Simulation summary

As measured, Bi2O2Se (I4/mmm) has an electronic permittivity of 13.3 (single crystal, in the basal plane, infrared reflectivity fit). When Bi2O2Se (I4/mmm) is calculated with DFT (PBEsol), the electronic permittivity is 12.9.
Experimentally, HgIn2S4 (Fd-3m) has a band gap of 2.0 eV (spinel). When spinel mercury thioindate is calculated with r2SCAN0, the theoretical band gap is 2.47 eV.